According to r2SCAN meta-GGA, Cd3InGaO6 (space group R3m) (remark: doubtful: it includes the strain energy of another functional's geometry) has a formation energy per atom of -1.37 eV atom⁻¹. At the DFT (PBEsol) level, Pb2AgCsBr6 (space group P4/mmm, #123) shows a formation energy per atom of -0.85 eV atom⁻¹. According to DFT (PBEsol), LiNaSe2 (space group P-3m1, #164) has a formation energy per atom of -0.82 eV atom⁻¹. At the PBE+D3(BJ) level, CuAu (space group P-6m2, #187) (remark: doubtful: it includes the strain energy of another functional's geometry) shows a formation energy per atom of 0.06 eV atom⁻¹. In experiments on CuAu (P4/mmm), the formation enthalpy is -18 kJ/mol (at 320 K, by liquid tin solution calorimetry). According to LAK, Li2TaNbO6 (space group R-3) (remark: doubtful: it includes the strain energy of another functional's geometry) has a formation energy per atom of -2.88 eV atom⁻¹. According to DFT (PBEsol), AuCu3In4 (space group P2/m) has a formation energy per atom of -0.05 eV atom⁻¹. According to MACE-MPA-0 (machine-learned potential), Co3Ir (space group Cmmm, #65) has a formation energy per atom of 0.05 eV atom⁻¹. At the DFT (PBEsol) level, Cs2Cd2I3Br3 (space group R-3m) shows a formation energy per atom of -1.23 eV atom⁻¹. According to rev-vdW-DF2, SnMoS2Se2 (space group P3m1, #156) has a formation energy per atom of -0.42 eV atom⁻¹. According to r2SCAN meta-GGA, ZrSiC2 (space group P63mc) has a formation energy per atom of -0.14 eV atom⁻¹. At the SevenNet-0 (machine-learned potential) level, NiCoHfSi2 (space group I-4m2, #119) shows a formation energy per atom of -0.79 eV atom⁻¹. At the DFT-LDA level, BiSnSbSe4 (space group R3m, #160) shows a formation energy per atom of -0.36 eV atom⁻¹. At the DFT (PBE) level, Ge2ZrTiO6 (space group Amm2) shows a formation energy per atom of -2.24 eV atom⁻¹. At the DFT-LDA level, Mo3WSe2Te6 (space group Imm2, #44) (remark: doubtful: it includes the strain energy of another functional's geometry) shows a formation energy per atom of -0.28 eV atom⁻¹. According to DFT (PBE), Al2NiCo (space group Pm, #6) has a formation energy per atom of -0.62 eV atom⁻¹. At the DFT (PBEsol) level, InLi3N2 (space group I41/amd, #141) shows a formation energy per atom of -0.18 eV atom⁻¹. According to DFT (PBE), CrNbTiN3 (space group Imm2, #44) has a formation energy per atom of -1.05 eV atom⁻¹. At the PBE+U level, V2Li5F13 (space group C2/m, #12) shows a formation energy per atom of -3.06 eV atom⁻¹. At the MACE-MPA-0 (machine-learned potential) level, Al5Pt (space group P4/mmm, #123) shows a formation energy per atom of -0.32 eV atom⁻¹. At the PET-OMat-S (machine-learned potential) level, Au4C3 (space group R-3m, #166) (remark: doubtful: it relaxed to a cell whose proportions differ from the given one's by over 8%) shows a formation energy per atom of 1.57 eV atom⁻¹. According to DFT (PBEsol), Ge3NbO8 (space group P-4m2, #115) has a formation energy per atom of -1.78 eV atom⁻¹. According to SevenNet-0 (machine-learned potential), Ir5Ge2Si3 (space group P4/mmm) has a formation energy per atom of -0.39 eV atom⁻¹. At the DFT (PBE) level, HfZr3O8 (space group P-4m2, #115) (remark: doubtful: it includes the strain energy of another functional's geometry) shows a formation energy per atom of -3.36 eV atom⁻¹. At the optB88-vdW level, AlCuHf (space group F-43m, #216) shows a formation energy per atom of -0.29 eV atom⁻¹. According to DFT (PBE), As2O3 (space group Pccn) (remark: doubtful: it includes the strain energy of another functional's geometry) has a formation energy per atom of -1.15 eV atom⁻¹. Measurements on As2O3 (claudetite (monoclinic), P21/c) find a formation enthalpy of -654.8 kJ/mol. At the DFT (PBE) level, distrontium rhodate (space group I4/mmm, #139) shows a formation energy per atom of -1.98 eV atom⁻¹. At the PET-OMat-S (machine-learned potential) level, Al2CuCo (space group P-6m2, #187) shows a formation energy per atom of -0.25 eV atom⁻¹. According to r2SCAN meta-GGA, CdZn3O4 (space group Pm) (remark: doubtful: it includes the strain energy of another functional's geometry) has a formation energy per atom of -1.49 eV atom⁻¹. At the DFT (PBEsol) level, molybdenum phosphide (space group P63/mmc, #194) (initial symmetry P63/mmc) shows a formation energy per atom of -0.74 eV atom⁻¹. At the RPBE level, Bi3AlIn2 (space group P3m1, #156) (remark: doubtful: it includes the strain energy of another functional's geometry) shows a formation energy per atom of 0.03 eV atom⁻¹. According to SevenNet-l3i5 (machine-learned potential), WCrAl10 (space group P312) has a formation energy per atom of -0.17 eV atom⁻¹. At the DFT (PBE) level, Mo3HfO8 (space group Immm, #71) shows a formation energy per atom of -2.16 eV atom⁻¹.